Within MACE-MPA-0 (machine-learned potential), Li2BaSi (Pmmn) is found to have an average volume per atom of 24.9 Å³/atom. Measurements on it find a volume of 25.00 Å³/atom (diffraction). A sheet of monoclinic Ge₄S₂SeTe (Pm) (2-layer-thick film) was studied in HSE06@PBE, where its calculated band gap equals 1.32 eV. The (100) face of monoclinic Ga₂O₃ (11.9 Å thick film) was studied in PBEsol+D3(BJ) (remark: doubtful: it includes the strain energy of another functional's geometry), where its surface energy per unit area equals 1.01 J m-2. trigonal HfTiSSe₃ (P3m1) was studied in PBE, where its DOS within ~0.4 eV of E_F equals 0.201 states/eV per atom. Within PBEsol, hexagonal Tl₂VCS (P-6m2) (remark: without LO-TO splitting) is found to have a highest phonon wavenumber at q = 0 (without LO–TO splitting) of 471 1/cm. Within PBE+D3(BJ), a sheet of monoclinic Bi₂Sb₂SeS₃Te₂ (Pm) (number of layers: 1) is found to have an energy of cleavage of 0.37 J m-2. Within LDA, the (110) face of monoclinic MgAg₂ (C2/m) (8.9 Å thick film) is found to have a vacuum work function of 4.11 eV. Within optB88-vdW, the (11-20) face of trigonal Ga₂AlAs₂Sb (P3m1) (4.2 Å thick film) (remark: doubtful: it includes the strain energy of another functional's geometry) is found to have a surface energy per unit area of 0.58 J m-2. The (0001) face of hexagonal Re (P6₃/mmc) (15.7 Å thick film) was studied in r2SCAN, where its DOS within ~0.2 eV of E_F equals 0.583 states/eV per atom. A neutral vacancy on the yttrium sublattice (V_Y) (site 2 of 3) in orthorhombic Y₃Sc₄InN₈ (Pmmm) (pure-element reservoirs, 32-atom supercell) was studied in r2SCAN+rVV10 (remark: doubtful), where its energy of formation equals 9.97 eV. trigonal Na₃TaNb₂O₉ (P-3m1) was studied in PBE (remark: doubtful), where its reciprocal of the direction-averaged inverse hole effective mass equals 1.638 m0. Within MACE-MPA-0 (machine-learned potential), a neutral antimony-on-arsenic antisite defect (Sb_As) (next to 3 Ga and 1 In) in trigonal InGa₃As₂Sb₂ (P3m1) (in-plane strain: +1.6% biaxial, plane: (0001), cell size: 32 atoms, μ_i = μ_i(pure element)) is found to have an energy of formation of 0.13 eV. Within MS2, the (10-11) face of rhombohedral Ba₂P (R-3m) (3.9 Å thick film) is found to have a calculated band gap of 0.00 eV. Within PBE, a (001) film of Cu₃Al₂ (around 8 Å thick, {210} surface in the parent cubic setting) is found to have a calculated band gap of 0.00 eV. Within PBEsol, the (100) face of tetragonal ThGeTe (I4/mmm) (8.3 Å thick film) (remark: doubtful: the cells may differ in a second way, such as a distortion that only some of them made, so their differences needn't come from the stated change) is found to have a surface energy per unit area of 1.12 J m-2. The (10-10) face of trigonal Hf₂TiC₃ (P-3m1) (8.3 Å thick film) was studied in PBE, where its vacuum work function equals 3.61 eV. Within PET-OMAD-S (machine-learned potential), a neutral antimony-on-bismuth antisite defect (Sb_Bi) in tetragonal Rb₂Mg₂SbBi (P4mm) (pure-element reservoirs, 24-atom supercell) is found to have an energy of formation of -0.29 eV. Palladium on a lattice site (Pd_Cu) in cubic Cu (Fm-3m) (site fraction 1/27) was studied in PBE, where its DOS within ~0.4 eV of E_F equals 0.280 states/eV per atom. Within LDA, Cl substituting for S in GeSb2STe3 (R3m) (1 in 4) is found to have a calculated gap between the highest occupied and lowest unoccupied levels of 0.000 eV. A neutral vacancy on the oxygen sublattice (V_O) (3-fold site) in monoclinic Ag₂CO₃ (pure-element reservoirs, 36-atom supercell) was studied in SevenNet-0 (machine-learned potential), where its energy of formation equals 3.27 eV. Within HSE06, rhombohedral Pb₃Sn₂SSe₄ (R3m) is found to have a calculated band gap of 0.40 eV. Within PBE, a neutral phosphorus-on-aluminum antisite defect (P_Al) in trigonal ordered Ga₀.₅Al₀.₅P (P3m1) (calculated in a cell of 36 atoms) is found to have a mean outward relaxation of the nearest neighbours around the defect of 0.024 Å and a maximum host-atom displacement Δr_max of 0.078 Å. A (001) film of MgPt₂Al (around 10 Å in thickness, indices relative to the ordered structure's axes, outermost Mg exchanged for Cd) was studied in optB88-vdW, where its vacuum work function equals 4.37 eV. A sheet of Al2SeS (P63mc) (1 layer) was studied in PBE+D3 (remark: doubtful), where its conduction band minimum below the vacuum level equals 3.94 eV.